DFT results

MgScHf in #107 was studied in LDA+SOC, where its volume equals 21.3 Å³ per atom. Within r2SCAN, Ti₂MoAl in #225 is found to have a volume of 15.9 Å³ per atom. Cu2Sb-type MnAlGe in P4/nmm (at 5 GPa) was studied in r2SCAN, where its volume equals 14.3 Å³ per atom. In the lab, MnAlGe (P4/nmm) at ambient pressure shows a volume of 15.15 Å³/atom (diffraction). BaRh₂Sn in #166 was studied in r2SCAN+rVV10, where its volume equals 24.9 Å³ per atom. Within LDA, Ag₂HgSnS₂Se₂ in #42 ((001) plane strained biaxially by -2.4%) is found to have a volume of 24.5 Å³ per atom. B₃As₂Sb in #119 was studied in MS2, where its volume equals 14.9 Å³ per atom. Ba₂AsI in #166 was studied in PBEsol, where its volume equals 40.1 Å³ per atom. Within r2SCAN, TlInBi2S4 in R-3m (2 + 2 superlattice) is found to have a volume of 26.8 Å³ per atom. Within r2SCAN+D3(BJ), PH₂F₃ in #63 (remark: doubtful: two programs disagree under rVV10) is found to have a volume of 11.1 Å³ per atom. Within LDA, SiC₂As₄ in #224 is found to have a volume of 68.2 Å³ per atom. Li₂ZnGeTe₄ in #82 was studied in HSE06, where its volume equals 29.9 Å³ per atom. Within PET-OMat-S (machine-learned potential), ordered CaAl₁.₅Ga₀.₅Te₄ in #6 is found to have a volume of 32.5 Å³ per atom. V5Al in Cmmm (at 10 GPa) was studied in rMS-RPBEl, where its volume equals 13.0 Å³ per atom. K2PtSe2 in Cmc21 was studied in r2SCAN, where its volume equals 27.9 Å³ per atom. Within SevenNet-0 (machine-learned potential), LaYNb₂O₈ in #82 is found to have a volume of 13.7 Å³ per atom. Within r2SCAN+D4, ordered In₀.₈Al₀.₂P₀.₂As₀.₈ in #44 is found to have a volume of 26.4 Å³ per atom. Within r2SCAN+D3(BJ), Pt2Cu3 in R-3m is found to have a volume of 13.0 Å³ per atom. CsKPtH₂ in #160 was studied in r2SCAN, where its volume equals 29.0 Å³ per atom. LaSrSb₂As₂ in #38 was studied in MACE-MPA-0 (machine-learned potential), where its volume equals 28.5 Å³ per atom. Within r2SCAN, Ag₂CdSe₄ in #88 is found to have a volume of 23.1 Å³ per atom. rock-salt InTe (-1% [111] uniaxial strain) was studied in CHGNet 0.3.0 (machine-learned potential), where its volume equals 31.1 Å³ per atom. In the lab, unstrained InTe (Fm-3m) shows a volume of 29.22 Å³/atom (diffraction). YAlO₃ perovskite ((001) plane strained biaxially by -0.8%) was studied in mBEEF, where its volume equals 10.1 Å³ per atom. When unstrained YAlO3 (P63/mmc) is measured, the volume is 12.34 Å³/atom (diffraction). Mo2IrSi3 in P4/mmm (+2% biaxial strain in the (110) plane) was studied in vdW-DF-cx, where its volume equals 13.9 Å³ per atom. Within r2SCAN+SOC, Cd2SeTe in Pmmn is found to have a volume of 25.6 Å³ per atom. ZrCdZn₂ in #216 was studied in PBEsol, where its volume equals 17.4 Å³ per atom. Within rVV10, BaMnAs in #129 is found to have a volume of 27.1 Å³ per atom. ordered Cd₀.₅Hg₀.₅Te in #115 (1/1 superlattice) was studied in PBEsol, where its volume equals 34.4 Å³ per atom. Within HSE06, CoPt₂Fe₂ in #107 is found to have a volume of 13.6 Å³ per atom. Within PBEsol, vuorelainenite (MnV₂O₄) (remark: not the ground state) is found to have a volume of 10.6 Å³ per atom. When MnV2O4 (Fd-3m) is measured, the volume is 11.04 Å³/atom (diffraction). Within LDA, ordered Ta₀.₅Nb₀.₅W₀.₅Mo₀.₅ in #139 ((001) plane strained biaxially by -1.5%) is found to have a volume of 15.8 Å³ per atom. Sn₂TaSb₃O₁₂ in #1 was studied in HSE06, where its volume equals 12.8 Å³ per atom. Within OFR2, PbCdSSe in #160 is found to have a volume of 24.0 Å³ per atom.